Computed values

Hg3Zn4S7 (space group I-4m2); r²SCANh+SOC; computed energy gap: 1.7 eV
stannite-type Cu2HgGeS4, +1% (110) biaxial strain; GAM; ΔE vs. the undeformed cell: 1.191 meV per atom; average in-plane normal stress (+ tensile, − compressive): 1.016 GPa
Hg4S2SeTe (space group I-42m), using the Cd4S2SeTe cell parameters; MACE-MPA-0 (machine-learned potential) (remark: without LO-TO splitting); ω_max(Γ): 230 cm^-1
HfTaCS (space group P-6m2); r2SCAN; density: 11.83 g cm⁻³; average nearest-neighbour interatomic distance: 2.333 Å; lattice constant a: 3.346 Å; unit-cell edge length c: 11.68 Å; average distance from the Ta site to its 3 nearest neighbors: 2.221 Å
VSTe (space group P3m1); HISS; maximum local spin moment: 1.772 μB
TlCaRhI6 (space group P312); HSE06; E_form: -1.0 eV/atom
SnGeSi4 (space group I-4m2), strained +2.4% in shear between [110] and [001]; r2SCAN (remark: doubtful: the differences between the cells may be largely numerical noise or rounding); κl,avg (300 K): 40.40 W/(m K); lattice contribution to the thermal conductivity normal to the c axis at 300 K: 46.95 W/(m K); c-axis κ_lat at 300 K: 27.30 W/(m K); mean phonon thermal conductivity κph at 300 K, excluding phonon-isotope scattering: 46.27 W/(m K)
Cd2Zn3S4Se (space group Imm2); PET-OMat-S (machine-learned potential); E_form: -0.7 eV/atom
SrCaSc4O8 (space group F-43m); HSE06; lattice constant a: 9.154 Å; density: 3.771 g cm⁻³; average nearest-neighbour interatomic distance: 2.149 Å; smallest first-neighbour distance of strontium: 2.302 Å; distance from Sr to its farthest first-shell neighbor: 2.302 Å
TiWPtAl3 (space group Amm2); r²SCAN+SOC; electronic density of states near the Fermi level (within about 0.2 eV): 0.351 states/eV per atom
LiAgO2 (space group C2/m); PBEsol+D3; V/N: 11 Å³ per atom
Ga3AlN4 (space group I-42m); CHGNet 0.3.0 (machine-learned potential) (remark: without LO-TO splitting); ω_max(Γ): 614 cm^-1
Cu2HfP2 (space group P-3m1), at 2 GPa; PET-MAD-S 1.6 (machine-learned potential); softest optical mode frequency at q = 0 (negative if unstable): 108.3 cm^-1
IrRu3 (space group Imm2); vdW-DF-C09; V/N: 14 Å³ per atom
Y2NiZn (space group P4/mmm); LDA (remark: doubtful); average Fermi velocity: 4.238 10⁵ m/s
Cd2ZnO3 (space group Cc); BEEF-vdW; computed energy gap: 0.0 eV
NbPt2 (space group Immm), +3% [010] uniaxial strain; HSE06; softest optical mode frequency at q = 0 (negative if unstable): 100.2 cm^-1
Nb3MoRu2 (space group Cmmm); PBEsol; E_form: -0.2 eV/atom
CdSiN2 (space group I-42d), -1.2% (001) biaxial strain; PBEsol; softest optical mode frequency at q = 0 (negative if unstable): 127.0 cm^-1; direction-averaged optical dielectric constant: 5.764; directionally averaged long-wavelength refractive index: 2.401; birefringence (ne − no): -0.069
Cs2LiWF6 (space group Fm-3m); r²SCAN+D3(BJ)+SOC; electronic density of states near the Fermi level (within about 0.2 eV): 1.060 states/eV per atom
fluorite-type PtIn2, +2.25% [110] uniaxial strain; SCAN+rVV10; V/N: 21 Å³ per atom; vs experiment: unstrained PtIn2 (Fm-3m): volume 21.37 Å³/atom (diffraction)
Nb2TiSiC4 (space group P3m1); r2SCAN (remark: without LO-TO splitting); ω_max(Γ): 715 cm^-1
NbWSSe3 (space group P3m1), +1.6% (0001) biaxial strain; r²SCAN+rVV10; computed energy gap: 0.0 eV
HfRuRhGa (space group F-43m); PBEsol; electronic density of states near the Fermi level (within about 0.2 eV): 0.092 states/eV per atom
TiTa2B4 (space group Immm); HSE06; V/N: 10 Å³ per atom
Pd2Sn3 (space group P-3m1), using the Pd2Ga3 cell parameters; LAK; electronic density of states near the Fermi level (within about 0.2 eV): 0.353 states/eV per atom
In5As2Sb3 (space group Imm2); r2SCAN; computed energy gap: 0.0 eV; vs experiment: InAs0.4Sb0.6 (alloy, F-43m): optical gap 0.1 eV (298 K, approximate composition of gap minimum; may be raised by Moss-Burstein shift, optical absorption)
WAlO4 (space group C2/m); PBEsol; arithmetic mean of the Voigt and Reuss shear moduli: 143.6 GPa; E_VRH: 362.9 GPa; Poisson's ratio (Voigt–Reuss–Hill average): 0.264; speed of sound (longitudinal, polycrystalline): 7.648 km/s; transverse acoustic velocity vT in polycrystalline form: 4.332 km/s
AgCu2Ga (space group P4/mmm); BLYP; computed energy gap: 0.0 eV
Zr4AuZn3 (space group P4/mmm); OFR2; electronic density of states near the Fermi level (within about 0.2 eV): 0.636 states/eV per atom
Cd3PbTe4 (space group Pmm2); HSE06; computed lowest direct bandgap: 2.098 eV
Ga4P3As (space group R-3m); HSE06; V/N: 17 Å³ per atom